With DFT (PBEsol), we obtain for monoclinic silver copper chromium oxide (AgCuCr2O4) (C2/m) (shear strain of +4.5% between the [100] and [010] directions) (remark: doubtful) a τ of 1.133 GPa.
With PBE+D3(BJ), we obtain for hexagonal ReSTe (P6_3mc) a K0 of 59 GPa.
With SCAN, we obtain for tetragonal calcium ruthenium niobium oxide (Ca2RuNbO6) (I4/m) (lattice parameters set to Sr2RuNbO6 values) a net magnetic moment μ of 0.10 μB/atom.
With r2SCAN meta-GGA, we obtain for wurtzite CdSe (P = 2 GPa) a volume per atom of 28.0 Å^3/atom. In the lab, CdSe (P63mc) at ambient pressure shows a volume of 28.05 Å³/atom (diffraction).
With r2SCAN meta-GGA, we obtain for orthorhombic Co5Ge2Ni3Si2 (Pmm2) (remark: doubtful) a net magnetic moment μ of 0.15 μB/atom.
Calculations on trigonal ordered Sn0.5Si0.5C (P3m1) (uniaxial strain ∥ [0001]: -2%) with PET-MAD-S 1.6+D3(BJ) (machine-learned potential) yield a volume per atom of 12.9 Å^3/atom.
Calculations on hexagonal Mn-Sn-Bi compound Mn6SnBi (P-6m2) (-3% (11-20) biaxial strain) with DFT (PBEsol) (remark: doubtful) yield a density of states N(E) averaged over approximately EF ± 0.2 eV of 0.863 states/eV per atom and a degree of spin polarisation around EF of 14.80 %.
With DFT (PBEsol), we obtain for wurtzite MgTe (P63mc) (-1.2% biaxial strain in the (0001) plane) a static k value of 7.8. Experimentally, unstrained MgTe (β, wurtzite, P63mc) has a static permittivity of 6.1.
Calculations on wurtzite AlN (P63mc) (-0.8% biaxial strain in the (0001) plane) with DFT-LDA yield a lattice constant a of 3.070 angstrom, a cell length c of 4.978 angstrom, a mass density of 3.351 g/cm³, an average nearest-neighbor distance ⟨dNN⟩ of 1.871 angstrom, a shortest Al nearest-neighbour distance of 1.871 angstrom and a longest Al bond length in the first coordination shell of 1.889 angstrom. Measurements on unstrained AlN (2H, P63mc) find a density of 3.26 g/cm³. Measurements on unstrained AlN (wurtzite, P63mc) find a = 3.11, c = 4.98 Å (300 K).
With DFT (PBEsol), we obtain for monoclinic CGe3Si3Sn (Cm) (+0.5% (100) biaxial strain) an energy relative to the unstrained structure of 0.588 meV atom⁻¹ and a ⟨σ∥⟩ (tension positive) of 1.027 GPa.
Calculations on MgZn2HgSe4 (Pmm2) (+0.5% biaxial strain in the (001) plane) with MACE-MPA-0 (machine-learned potential) yield a volume per atom of 26.3 Å^3/atom.
With DFT (PBEsol), we obtain for Ag2Ge2O3 (R-3m) a lattice constant a of 5.587 angstrom, a cell length c of 11.03 angstrom, a mass density of 6.832 g/cm³, an average nearest-neighbor distance ⟨dNN⟩ of 2.084 angstrom, a shortest Ag nearest-neighbour distance of 2.446 angstrom and a longest Ag bond length in the first coordination shell of 2.794 angstrom.
Calculations on tetragonal cesium gold chloride (Cs2AuCl4) (I4/mmm) with SevenNet-l3i5 (machine-learned potential) yield an E_f of -1.31 eV per atom.
With DFT (PBE), we obtain for monoclinic GePdPtSi (Pm) a density of states N(E) averaged over approximately EF ± 0.2 eV of 0.276 states/eV per atom.
Calculations on monoclinic magnesium lanthanum titanium oxide (MgLa2TiO6) (P2_1/c) (P = 12 GPa) with CHGNet 0.3.0 (machine-learned potential) yield a volume per atom of 11.6 Å^3/atom. Measurements on MgLa2TiO6 (P21/c) at ambient pressure find a volume of 12.10 Å³/atom (diffraction).
Calculations on rhombohedral MnPSe3 (R-3) (P = 2 GPa) with rev-vdW-DF2 yield a lattice constant a of 6.274 angstrom, a cell length c of 18.93 angstrom, a mass density of 4.983 g/cm³, an average nearest-neighbor distance ⟨dNN⟩ of 2.309 angstrom, a shortest P nearest-neighbour distance of 2.222 angstrom and a longest P bond length in the first coordination shell of 2.224 angstrom. As measured, MnPSe3 (rhombohedral layered van der Waals, R-3) at ambient pressure has a = 6.387, c = 19.996 Å (hexagonal setting, diffraction).
With PW91, we obtain for orthorhombic titanium nickel silicide (TiNiSi4) (F222) (P = 20 GPa) a density of states N(E) averaged over approximately EF ± 0.2 eV of 0.526 states/eV per atom.
Calculations on rhombohedral C5Ge2Si6Sn (R3m) with GFN1-xTB (tight binding) yield a volume per atom of 14.8 Å^3/atom.
Calculations on InGaP2 (P-4m2) with DFT-LDA yield an E_f of -0.30 eV per atom.
Calculations on Pb3CoTa2O9 (Cmm2) with r2SCAN meta-GGA yield a maximum atom-resolved spin moment of 2.650 μB.
Calculations on half-Heusler BiNiSc with PBEsol+U yield an isotropic aggregate VP of 4.454 km/s, a transverse acoustic velocity vT in polycrystalline form of 2.536 km/s and a θD from the mean sound velocity of 314.0 K.
Calculations on tetragonal indium aluminum nitride (In2AlN3) (I-4m2) with PBE+D3 yield a volume per atom of 14.0 Å^3/atom.
Calculations on BaSr2Co3O6 (C2) with DFT-LDA yield a degree of spin polarisation around EF of -59.61 % and a maximum atom-resolved spin moment of 2.293 μB.
With WC, we obtain for SnPtS4 (P-3m1) a CBM effective mass of 0.38 m_0.